{"compound": "monoclinic NaPS2", "space_group": "Cc", "method": "DFT-PBEsol", "mean atomic volume [Å³ per atom]": 22}
{"compound": "HgMg2SSe2", "space_group": "P3m1", "method": "DFT-PBEsol", "mean atomic volume [Å³ per atom]": 26}
{"compound": "MgCd3S4", "space_group": "P3m1", "method": "PET-OMAD-S+D3(BJ) (machine-learned potential)", "mean atomic volume [Å³ per atom]": 24}
{"compound": "orthorhombic MoSi6Ti2", "space_group": "C222", "method": "DFT-r2SCAN", "mean atomic volume [Å³ per atom]": 14}
{"compound": "cubic COTi8", "space_group": "Fm-3m", "method": "DFT-HSE06", "mean atomic volume [Å³ per atom]": 14}
{"compound": "orthorhombic PrPt2ScZn", "space_group": "F222", "method": "PBEsol+U", "mean atomic volume [Å³ per atom]": 20}
{"compound": "tetragonal Cd2S4Si", "space_group": "I-42m", "method": "DFT-r2SCAN", "mean atomic volume [Å³ per atom]": 25}
{"compound": "tetragonal As3Cs2K2Mg4Sb", "space_group": "I4mm", "system": "under biaxial strain of -0.75% in the (001) plane", "method": "DFT-r2SCAN", "mean atomic volume [Å³ per atom]": 31}
{"compound": "cubic IrMoNbTi", "space_group": "F-43m", "method": "SevenNet-l3i5 (machine-learned potential)", "mean atomic volume [Å³ per atom]": 16}
{"compound": "Rh2In3", "space_group": "P-3m1", "system": "-0.8% uniaxial strain along [0001]", "method": "SCAN+rVV10", "mean atomic volume [Å³ per atom]": 19}
{"compound": "LiSn2Br5", "space_group": "P1", "method": "DFT-PBEsol", "mean atomic volume [Å³ per atom]": 32}
{"compound": "tetragonal Al2Nb3", "space_group": "P4/mbm", "method": "MACE-MPA-0 (machine-learned potential)", "mean atomic volume [Å³ per atom]": 17}
{"compound": "monoclinic AlCa2O6Sb", "space_group": "C2/m", "method": "DFT-r2SCAN", "mean atomic volume [Å³ per atom]": 11}
{"compound": "cubic NiV", "space_group": "Pm-3m", "method": "DFT-PBEsol", "mean atomic volume [Å³ per atom]": 12}
{"compound": "1T-PdSe2", "space_group": "P-3m1", "system": "+2% strain applied along the [0001] axis", "method": "rev-vdW-DF2", "mean atomic volume [Å³ per atom]": 21, "experimental value": "unstrained PdSe2 (Pbca): volume 21.20 Å³/atom (diffraction)"}
{"compound": "monoclinic Al4O8Ti", "space_group": "C2/m", "method": "DFT-PBEsol", "mean atomic volume [Å³ per atom]": 10}
{"compound": "hexagonal LaRh2Zn3", "space_group": "P6/mmm", "system": "+1% strain applied along the [1-100] axis", "method": "DFT-HSE06", "mean atomic volume [Å³ per atom]": 18}
{"compound": "rhombohedral KSe2Y", "space_group": "R3m", "method": "DFT (LDA)", "mean atomic volume [Å³ per atom]": 27}
{"compound": "rh-In2O3", "system": "under biaxial strain of +1.5% in the (11-20) plane", "method": "r²SCAN+D3(BJ)+SOC", "mean atomic volume [Å³ per atom]": 13, "experimental value": "unstrained In2O3 (R-3c): volume 12.61 Å³/atom (diffraction)"}
{"compound": "monoclinic SSe2", "space_group": "C2", "system": "under biaxial strain of +2.4% in the (010) plane", "method": "rev-vdW-DF2", "mean atomic volume [Å³ per atom]": 25}
{"compound": "trigonal B2GaP3", "space_group": "P3m1", "method": "HSE12", "mean atomic volume [Å³ per atom]": 14}
{"compound": "Ge3SiC4", "space_group": "Pm", "method": "optB88-vdW", "mean atomic volume [Å³ per atom]": 13}
{"compound": "rhombohedral C2TiV", "space_group": "R-3m", "method": "DFT-r2SCAN", "mean atomic volume [Å³ per atom]": 9}
{"compound": "ScAu4In", "space_group": "Cmmm", "method": "PET-OMat-S (machine-learned potential)", "mean atomic volume [Å³ per atom]": 19}
{"compound": "cubic AgInZr6", "space_group": "Pm-3", "method": "SevenNet-l3i5 (machine-learned potential)", "mean atomic volume [Å³ per atom]": 22}
{"compound": "monoclinic Co3FePt2", "space_group": "P2/m", "method": "DFT-PBEsol", "mean atomic volume [Å³ per atom]": 12}
{"compound": "tetragonal AgGaGe5", "space_group": "P4/mmm", "method": "DFT-HSE06", "mean atomic volume [Å³ per atom]": 20}
{"compound": "ZrTiAg", "space_group": "I4mm", "method": "DFT (LDA)", "mean atomic volume [Å³ per atom]": 18}
{"compound": "RbLi2InBr5Cl", "space_group": "P1", "system": "at 2 GPa", "method": "DFT-r2SCAN", "mean atomic volume [Å³ per atom]": 29}
{"compound": "monoclinic BrCl2I3Rb6", "space_group": "C2", "method": "DFT-r2SCAN", "mean atomic volume [Å³ per atom]": 44}
{"compound": "ThCr2Si2-type GdIr2Si2", "system": "under biaxial strain of +1% in the (001) plane", "method": "HSEsol", "mean atomic volume [Å³ per atom]": 16}
{"compound": "MgPbSi2Sb4", "space_group": "I-4", "method": "DFT (LDA)", "remark": "doubtful: it relaxed to a cell whose proportions differ from the given one's by over 8%", "mean atomic volume [Å³ per atom]": 30}